{"compound": "Na₂Li₂HfO₄", "space_group": "C2/m", "method": "r²SCAN", "a-axis length [angstrom]": 10.90, "cell length b [angstrom]": 3.188, "unit-cell parameter c [angstrom]": 7.738, "ρ [g/cm3]": 4.732, "mean nearest-neighbor separation [angstrom]": 2.039, "conventional unit cell angle β [degrees]": 127.9}
{"compound": "InNbO₄ (indium niobate)", "space_group": "C2/c", "method": "HSE", "a-axis length [angstrom]": 6.948, "cell length b [angstrom]": 11.15, "unit-cell parameter c [angstrom]": 4.913, "ρ [g/cm3]": 6.447, "mean nearest-neighbor separation [angstrom]": 1.932, "conventional unit cell angle β [degrees]": 132.6}
{"compound": "BaAg2GaSn", "space_group": "P4/nmm", "method": "r²SCAN", "a-axis length [angstrom]": 4.810, "unit-cell parameter c [angstrom]": 10.88}
{"compound": "Zr₃AlC₂ MAX phase", "space_group": "P6₃/mmc", "system": "Ti(Zr) (3-fold site), 1 in 24", "method": "r²SCAN", "a-axis length [angstrom]": 3.327, "unit-cell parameter c [angstrom]": 19.86, "average bond length at the dopant site (3 nearest neighbors) [angstrom]": 2.139, "change in average atomic volume [%]": -0.890}
{"compound": "Ag3In4Sn", "space_group": "P3m1", "system": "Pb substituting for Sn, 1 in 4", "method": "r²SCAN", "remark": "doubtful: the cells may differ in a second way, such as a distortion that only some of them made, so their differences needn't come from the stated change", "a-axis length [angstrom]": 3.197, "unit-cell parameter c [angstrom]": 20.92, "average bond length at the dopant site (12 nearest neighbors) [angstrom]": 3.442, "change in average atomic volume [%]": 1.221}
{"compound": "NbVO₅", "space_group": "Pmn2₁", "system": "Mo(Nb), 25% Mo", "method": "HSE", "a-axis length [angstrom]": 3.706, "cell length b [angstrom]": 4.080, "unit-cell parameter c [angstrom]": 12.18, "average bond length at the dopant site (6 nearest neighbors) [angstrom]": 1.939, "change in average atomic volume [%]": 0.227}
{"compound": "TaNbRu₅Co", "space_group": "P4/mmm", "method": "GGA-PBEsol", "a-axis length [angstrom]": 3.826, "unit-cell parameter c [angstrom]": 7.580}
{"compound": "Sc₂Br₂Cl", "space_group": "C2/m", "method": "r²SCAN+D3(BJ)", "a-axis length [angstrom]": 16.20, "cell length b [angstrom]": 3.600, "unit-cell parameter c [angstrom]": 9.602}
{"compound": "Mn₂FeCo", "system": "thin (11-20)-oriented layer, about 7 Å thick", "method": "GGA-PBEsol", "remark": "doubtful", "a-axis length [angstrom]": 4.204, "cell length b [angstrom]": 8.084, "mean nearest-neighbor separation [angstrom]": 2.343, "thickness d from the bottommost to the topmost atom [angstrom]": 6.579}
{"compound": "TaNb₆In", "space_group": "Pm-3", "system": "Ag(In), 1 in 4", "method": "r²SCAN", "a-axis length [angstrom]": 5.281, "average bond length at the dopant site (12 nearest neighbors) [angstrom]": 2.939, "change in average atomic volume [%]": -0.481}
{"compound": "Ge₈SSe₇", "space_group": "Cm", "system": "Sb(Se) (site 1 of 5), 1 in 14", "method": "r²SCAN+rVV10", "a-axis length [angstrom]": 8.983, "cell length b [angstrom]": 7.589, "unit-cell parameter c [angstrom]": 10.95, "average bond length at the dopant site (3 nearest neighbors) [angstrom]": 2.701, "change in average atomic volume [%]": 0.089}
{"compound": "LaAu₂Ge₂", "space_group": "I4/mmm", "measured": "a = 4.422, c = 10.45 Å (ThCr2Si2-type tetragonal, 300 K, powder XRD)", "method": "r²SCAN", "a-axis length [angstrom]": 4.468, "unit-cell parameter c [angstrom]": 10.49}
{"compound": "Fe₆PdNi₅", "space_group": "Cmmm", "method": "GGA-PBEsol", "a-axis length [angstrom]": 3.540, "cell length b [angstrom]": 10.62, "unit-cell parameter c [angstrom]": 7.152, "ρ [g/cm3]": 9.075, "mean nearest-neighbor separation [angstrom]": 2.467, "min. internuclear distance [angstrom]": 2.439}
{"compound": "SrCa2LaNi", "space_group": "P4/mmm", "method": "r²SCAN", "a-axis length [angstrom]": 5.850, "unit-cell parameter c [angstrom]": 5.329}
{"compound": "Sc₅Si₃", "space_group": "P6₃/mcm", "measured": "a = 7.861, c = 5.812 Å (cell quoted from ICSD entry 23932)", "method": "GGA-PBEsol", "a-axis length [angstrom]": 7.826, "unit-cell parameter c [angstrom]": 5.751}
{"compound": "BaAg₄Sb₂", "space_group": "P4₂/mnm", "method": "r²SCAN", "a-axis length [angstrom]": 8.634, "unit-cell parameter c [angstrom]": 4.561, "ρ [g/cm3]": 7.934, "mean nearest-neighbor separation [angstrom]": 2.945, "min. internuclear distance [angstrom]": 2.863}